When trigonal Zr₂Sn₂S₇Se (No. 156) is calculated with HSEsol, the calculated largest Eg near the Fermi energy is 1.032 eV and the calculated HOMO-LUMO energy gap ΔEHL is 1.032 eV.

We ran HSE06@PBE on a neutral V_Al center (site 2 of 2) in tetragonal Al₃BN₄ (No. 111) (32-atom supercell at +2.4% (001) epitaxial strain) and found that its calculated largest Eg near the Fermi energy is 2.284 eV, its calculated HOMO-LUMO energy gap ΔEHL is 1.014 eV, its total spin moment per cell is 3 Bohr magnetons and its largest local magnetic moment (spin contribution) is 0.225 Bohr magnetons.

When a neutral S_Se center in rhombohedral Sn₄S₅Se₃ (No. 160) (24 atoms per supercell) is calculated with HSE06@PBE, the calculated largest Eg near the Fermi energy is 1.244 eV and the calculated HOMO-LUMO energy gap ΔEHL is 1.244 eV. Experimentally, undoped SnS1.25Se0.75 (alloy, P-3m1) has an optical gap of 1.71 eV (300 K, piezoreflectance).

When a neutral Gaᵢ center in orthorhombic Ga₃AsN₂ (No. 36) (36 atoms per supercell) is calculated with DFT (r2SCAN), the calculated largest Eg near the Fermi energy is 1.078 eV and the calculated HOMO-LUMO energy gap ΔEHL is 0.000 eV.

When hexagonal lead(II) sulfide (No. 186) is calculated with hybrid DFT (HSE06), the calculated largest Eg near the Fermi energy is 0.712 eV and the calculated HOMO-LUMO energy gap ΔEHL is 0.712 eV. As measured, PbS (Fm-3m) has a band gap of 0.42 eV (300 K).

When a neutral Mg-on-Zn antisite in MgZnO2 (P3m1) (36-atom cell) is calculated with DFT (PBEsol), the calculated largest Eg near the Fermi energy is 1.884 eV and the calculated HOMO-LUMO energy gap ΔEHL is 1.884 eV. In the lab, Mg0.5Zn0.5O (alloy) shows a band gap of 4.5 eV (film).

When trigonal SnSi₄C₅ (No. 156) is calculated with DFT (LDA), the calculated largest Eg near the Fermi energy is 0.825 eV and the calculated HOMO-LUMO energy gap ΔEHL is 0.825 eV.

We ran DFT (PBEsol) on a neutral Al_Cu center in 3R-cuprous aluminate (28-atom supercell at +0.8% (0001) epitaxial strain) and found that its calculated largest Eg near the Fermi energy is 0.553 eV and its calculated HOMO-LUMO energy gap ΔEHL is 0.460 eV.

We ran DFT (PBE) on a neutral Liᵢ center in tetragonal Al₂SbAs (No. 115) (32 atoms per supercell) and found that its calculated largest Eg near the Fermi energy is 0.661 eV and its calculated HOMO-LUMO energy gap ΔEHL is 0.000 eV.

When an Ag_Hg center (next to 4 Br) in tetragonal HgBrI (No. 115) (substituted fraction x = 1/8) is calculated with r²SCAN+D4, the calculated largest Eg near the Fermi energy is 1.455 eV and the calculated HOMO-LUMO energy gap ΔEHL is 0.000 eV. When undoped HgBrI (alloy, Cmc21) is measured, the band gap is 2.7 eV (approximate absorption edge from UV-vis diffuse reflectance).

We ran r²SCAN0 on monoclinic CuAlSSe (No. 8) (at a (112̄0) biaxial strain of -2.25%, indices referred to the ordered structure's axes) and found that its calculated largest Eg near the Fermi energy is 1.844 eV and its calculated HOMO-LUMO energy gap ΔEHL is 1.844 eV.

We ran HSE06@PBE on a neutral S_Se center (site 3 of 4) in monoclinic Ge₄SSe₇ (No. 5) (36 atoms per supercell) and found that its calculated largest Eg near the Fermi energy is 2.658 eV and its calculated HOMO-LUMO energy gap ΔEHL is 2.658 eV.

When orthorhombic Sn₃GeO₈ (No. 47) is calculated with PW91, the calculated largest Eg near the Fermi energy is 0.790 eV and the calculated HOMO-LUMO energy gap ΔEHL is 0.790 eV.

We ran PBE+D3(BJ) on a neutral V_Te center (site 1 of 2) in triclinic Te₂Se₇ (No. 1) (36 atoms per supercell) (remark: doubtful) and found that its calculated largest Eg near the Fermi energy is 0.417 eV and its calculated HOMO-LUMO energy gap ΔEHL is 0.000 eV.

We ran DFT (r2SCAN) on a neutral Mg_Cd center in trigonal MgCdSSe (No. 156) (36 atoms per supercell) and found that its calculated largest Eg near the Fermi energy is 2.101 eV and its calculated HOMO-LUMO energy gap ΔEHL is 2.101 eV.

We ran DFT (PBEsol) on tetragonal Ca₃BN₃ (No. 123) and found that its calculated largest Eg near the Fermi energy is 0.464 eV and its calculated HOMO-LUMO energy gap ΔEHL is 0.464 eV.

We ran DFT (r2SCAN) on tetragonal PbSi₄C₅ (No. 82) and found that its calculated largest Eg near the Fermi energy is 2.293 eV and its calculated HOMO-LUMO energy gap ΔEHL is 2.293 eV.

When monoclinic zinc sulphide (No. 8) is calculated with DFT (PBEsol), the calculated largest Eg near the Fermi energy is 1.910 eV and the calculated HOMO-LUMO energy gap ΔEHL is 1.910 eV. When ZnS (sphalerite, F-43m) is measured, the band gap is 3.6 eV.

When a neutral V_O center (site 4 of 4) in monoclinic HZO (No. 7) (24 atoms per supercell) is calculated with PW91, the calculated largest Eg near the Fermi energy is 2.829 eV and the calculated HOMO-LUMO energy gap ΔEHL is 0.668 eV.

When an In_Cd center in rhombohedral CdZnSe₂ (No. 160) (substituted fraction x = 1/7) is calculated with DFT (PBEsol), the calculated largest Eg near the Fermi energy is 0.419 eV and the calculated HOMO-LUMO energy gap ΔEHL is 0.000 eV. As measured, undoped CdZnSe2 (alloy, F-43m) has a band gap of 2.1 eV (experimental value quoted from Adachi's 2009 compilation).

When 2H-WS2 (P63/mmc) is calculated with optB88-vdW, the calculated largest Eg near the Fermi energy is 0.982 eV and the calculated HOMO-LUMO energy gap ΔEHL is 0.982 eV. In the lab, it shows a band gap of 1.35 eV (indirect, bulk).

We ran B3LYP on a neutral Hᵢ center in monoclinic MgNiO₂ (No. 12) (24 atoms per supercell) (remark: doubtful) and found that its calculated largest Eg near the Fermi energy is 2.443 eV, its calculated HOMO-LUMO energy gap ΔEHL is 2.443 eV, its total spin moment per cell is 9 Bohr magnetons and its largest local magnetic moment (spin contribution) is 1.714 Bohr magnetons.

When cubic dipotassium sodium hexafluoroaluminate (No. 225) is calculated with HSE06@PBE, the calculated largest Eg near the Fermi energy is 9.522 eV and the calculated HOMO-LUMO energy gap ΔEHL is 9.522 eV.

When tetragonal TaSbV₂O₁₀ (No. 75) is calculated with hybrid DFT (HSE06), the calculated largest Eg near the Fermi energy is 2.975 eV and the calculated HOMO-LUMO energy gap ΔEHL is 2.975 eV.